How well do first-principles methods describe (H3O)Nd(SO4)2 (P21/c)?

Volume
- calculated, r²SCAN+rVV10: 10.6 Å³/atom
- lab: 11.44 Å³/atom (293 K, diffraction)